Calculated properties

According to HSE06 hybrid DFT, Sc2Al2GaN5 (R-3m) has a calculated direct gap Eg,dir of 3.464 eV, a G_Hill of 153.2 GPa, an aggregate Young's modulus Y (VRH) of 379.9 GPa, a c11 of 498.4 GPa, a c12 of 139.8 GPa and a c13 of 93.00 GPa.
According to DD-r²SCANH, theta-aluminum oxide (shear strain of +3.38% between the [100] and [010] directions) has a calculated direct gap Eg,dir of 8.742 eV. In experiments on unstrained Al2O3 (α (corundum), R-3c), the band gap is 9.0 eV (approximate value).
At the HSE06+D3 level, C3H5N9 (P-1) shows a calculated direct gap Eg,dir of 4.789 eV.
According to HSE06 hybrid DFT, Pb4STe3 (R-3m) has a calculated direct gap Eg,dir of 0.829 eV.
At the PBEsol0 level, C7H3F2N (P21/m) (P = 6 GPa) shows a calculated direct gap Eg,dir of 4.760 eV.
At the N12 level, In2GaTeSe2 (Cm) shows a calculated direct gap Eg,dir of 0.476 eV.
At the GGA-PBEsol level, CsScCdCl6 (P312) shows a calculated direct gap Eg,dir of 3.629 eV.
At the BLYP level, Ag3S4TiTl (P-43m) shows a calculated direct gap Eg,dir of 1.782 eV.
At the HLE17 level, CdAs2 (I4122) shows a calculated direct gap Eg,dir of 1.189 eV.
At the r²SCANh level, InN3W (Pmc21) (+2% isotropic strain within the (001) plane) shows a calculated direct gap Eg,dir of 2.034 eV and a median photon energy of the optical transitions of 4.663 eV.
According to GGA-PBEsol, Ag6AsPS8 (Pm) (lattice parameters set to Ag6AsPSe8 values) has a calculated direct gap Eg,dir of 0.339 eV.
According to DSH, C10H12O8 (P-1) has a calculated direct gap Eg,dir of 7.195 eV.
According to r2SCAN meta-GGA, Cd3Mg3S2Se4 (P3m1) (-2% uniaxial strain parallel to [11-20]) has a calculated direct gap Eg,dir of 1.701 eV.
According to DFT-LDA, C7H8Se (P21) (P = 0.5 GPa) has a calculated direct gap Eg,dir of 2.785 eV.
According to r²SCANh, PbSe3TeZn3 (Pmm2) (lattice parameters set to PbCd3Se3Te values) has a calculated direct gap Eg,dir of 2.209 eV.
According to TASK, BaN2Zr (P4/nmm) has a calculated direct gap Eg,dir of 1.913 eV. Experimentally, it has a smallest direct gap of 1.99 eV (298 K, diffuse reflectance).
According to HSE06 hybrid DFT, AgCdCuSe2SiTe2 (P1) (lattice parameters set to CuAgCdGeSe2Te2 values) has a calculated direct gap Eg,dir of 1.136 eV.
According to HSE06 hybrid DFT, AuF6I (Immm) has a calculated direct gap Eg,dir of 2.727 eV and a direction-averaged hole mass mh (harmonic mean) of 0.468 m0.
At the DD-RSH-CAM level, ThSnTe3 (P21/m) shows a calculated direct gap Eg,dir of 0.958 eV.
According to LC-ωPBE, α-carbon tetrafluoride has a calculated direct gap Eg,dir of 17.73 eV.
At the B1WC level, InPt2SbTi2 (I-42d) shows a calculated direct gap Eg,dir of 1.577 eV.
At the r²SCAN+D3(BJ) level, C4H8N10S8 (P-1) shows a calculated direct gap Eg,dir of 1.307 eV.
According to DD-r²SCANH, CuNbO3 (C2/m) (+3% uniaxial strain along [100]) has a calculated direct gap Eg,dir of 2.601 eV. When unstrained CuNbO3 (C2/m) is measured, the smallest direct gap is 2.09 eV (powder, diffuse reflectance).
At the r²SCAN+D3(BJ) level, Ga5Al3Se7S (P3m1) shows a calculated direct gap Eg,dir of 1.236 eV.
At the PBEsol0 level, GeLi2MgSe4 (I-42m) shows a calculated direct gap Eg,dir of 3.305 eV.
At the HSE06 hybrid DFT level, Hg2PbSe5Zn2 (R3m) shows a calculated direct gap Eg,dir of 0.676 eV.
At the HSE06+D3 level, As2Se5Sn2 (P-3m1) shows a calculated direct gap Eg,dir of 0.565 eV.
According to PBEsol+D3, Ag4GeS6Si (P1) has a calculated direct gap Eg,dir of 0.913 eV.
At the TM level, scheelite LuNbO4 (I41/a) (+2.4% biaxial strain in the (001) plane, other dimensions held) shows a calculated direct gap Eg,dir of 4.036 eV.
According to HSE06 hybrid DFT, CdHg3Te4 (Pmn21) (-2.25% (001) biaxial strain, out-of-plane dimension fixed) has a calculated direct gap Eg,dir of 0.414 eV.
At the HSE03 level, AuIO2Sr2 (R-3m) shows a calculated direct gap Eg,dir of 3.546 eV.
At the GW (G0W0@PBEsol) level, OSr2Te (P4/nmm) (P = 6 GPa) shows a calculated direct gap Eg,dir of 2.853 eV and a median photon energy of the optical transitions of 7.125 eV.